At the r²SCAN+rVV10 level, MoRuN in I-4m2 (at 8 GPa) shows a calculated band gap of 0.00 eV.
According to HSE06@PBE, SnI4 in P-43m has a calculated band gap of 1.78 eV. In the lab, SnI4 (Pa-3) shows an optical gap of 2.6 eV (film, UV-vis absorption).
At the DFT-PBEsol level, Al₂BInN₄ in Cm shows a calculated band gap of 1.79 eV.
At the DFT-PBE level, Sn2GeSeTe2 in P-3m1 (+3.6% shear strain between [0001] and [1-100]) shows a calculated band gap of 0.00 eV.
At the DFT-r2SCAN level, Cl₆InKLiRb in F4̄3m shows a calculated band gap of 3.62 eV.
At the DFT (LDA) level, Al₂Ga₂InP₅ in Cm shows a calculated band gap of 1.40 eV.
At the r²SCAN+rVV10 level, ZrNbCN in P4/mmm shows a calculated band gap of 0.00 eV.
According to GW (G0W0 from PBE), GaInP₂ in P3m1 (+3% axial strain along [112̄0] at fixed cross-section) has a calculated band gap of 1.11 eV. In experiments on GaInP2 (phase not stated), the band gap is 1.83 eV (p-type layer in tandem cell).
According to HSE03, BaOSeZn in Pm ((001)-plane biaxial strain: +1.5%) has a calculated band gap of 1.82 eV.
According to DFT-PBEsol, BaCd₂P₂ in P3̄m1 ((0001)-plane biaxial strain: +1.6%) has a calculated band gap of 0.44 eV. Measurements on unstrained BaCd2P2 (P-3m1) find a band gap of 1.46 eV (powder, photoluminescence).
At the HSE06@PBE level, Zn4Te3S in Cm (+2% uniaxial strain along [010]) shows a calculated band gap of 1.44 eV.
According to GW (G0W0 from PBE), wurtzite AlAs in P6₃mc has a calculated band gap of 2.33 eV. In experiments on AlAs (cubic, F-43m), the band gap is 2.16 eV (indirect).